AgBiCl$_4$ in #13 / r2SCAN meta-GGA / volume: 27.6 Å³ per atom
ThCr2Si2-type LaCo2Si2 in I4/mmm, (001) surface / r2SCAN meta-GGA / adsorption energy of O by r2SCAN: -2.164 eV
Mg$_2$GeO$_4$ in #62, oxygen-site fluorine ($\mathrm{F_{O}}$) / the study of a defect in HSE06 (with r²SCAN's lattice and size correction) / defect's acceptor level by HSE06, above the valence-band top: 4.46 eV / defect's deepest level by HSE06, from the nearer band edge: 1.39 eV / dopant donor level below the conduction-band bottom, by HSE06: 1.39 eV
AgMg$_2$AlTe$_4$ in #121, neutral tellurium vacancy ($\mathrm{V_{Te}}$), at the Te-rich extreme / r²SCAN+rVV10 / formation energy: 3.09 eV
Ti$_4$AlC$_3$ in #194, single ruthenium impurity atom / r2SCAN meta-GGA / heat of solution of Ru: 0.23 eV / heat of solution of Ru at saturation: 1.99 eV / change of volume by one atom of Ru: -5.3 Å³
HfNi$_6$Ge$_4$ in #187 / r2SCAN meta-GGA / bulk modulus: 181 GPa
Fe$_3$Ni$_5$ in #139 / r2SCAN meta-GGA / magnetic moment: 1.55 μB per atom
TbCoO$_3$ in #62 / r²SCAN+rVV10 / density-of-states mass of the electrons: 3.51 mₑ / density-of-states mass of the holes: 6.00 mₑ / electrons' least distance to the next band, among the states near their edge: 0.00 eV / electron mass in the lightest direction: 1.16 mₑ / electron mass in the heaviest direction: 12.21 mₑ / distance from the electrons' edge to the other spin's: 0.00 eV
BaMgSi in P4/nmm / r2SCAN meta-GGA / shear modulus: 26 GPa / Young's modulus: 62 GPa
RbCeTe2 in R-3m, (10-14) surface / r2SCAN meta-GGA / ionization energy: 3.95 eV
(001) MgZr$_3$Zn$_4$ surface in #139 / RPBE / adsorption energy of H by RPBE: -0.32 eV / adsorption energy of OH by RPBE: -1.53 eV / adsorption energy of H less that of OH by RPBE: 1.21 eV
BaAu2Zn2 in I4/mmm, (103) surface / r²SCAN+rVV10 / work function: 3.30 eV
tetragonal BiOBr in P4/nmm / HSE06+D3 / volume: 20.0 Å³ per atom; vs measured: volume = 20.64 Å³/atom (diffraction)
HfNb$_3$C$_4$ in #221, single fluorine impurity atom / DFT-LDA / heat of solution of F on C's site: -3.18 eV / heat of solution of F on C's site at saturation: 1.32 eV / change of volume by one atom of F on C's site: 5.2 Å³
LiSbSe2 in I41/amd / r²SCAN+rVV10 / volume: 22.7 Å³ per atom
V$_2$O$_3$ in #73 / r²SCAN+U / density: 4.78 g/cm³ / energy above competing phases: -45 meV/atom; vs measured: V2O3 (R-3c): density = 4.87 g/cm³ (293 K)